Computed values

crystal & symmetry & theory & V/N [A^3/atom] & experimental value \\
\hline
AgMg$_7$ & Im$\bar{3}$m & r2SCAN meta-GGA & 21.0 & - \\
AsCdK & P$\bar{6}$m2 & r2SCAN meta-GGA & 30.4 & - \\
Fe4SiO5(PO4)F & Pmn21 & r2SCAN+U & 11.4 & - \\
LiCrMnGe & F-43m & r2SCAN meta-GGA & 14.0 & - \\
FeO$_3$Sc & Pnma & r2SCAN+U & 10.3 & - \\
tialite (Al$_2$O$_5$Ti) & - & r2SCAN meta-GGA & 10.2 & - \\
CrCsF$_7$Fe & P2$_1$ & r2SCAN+rVV10 & 14.5 & - \\
NiSb2O4 & P42/mbc & r2SCAN+U & 15.1 & volume 14.79 Å³/atom (diffraction) \\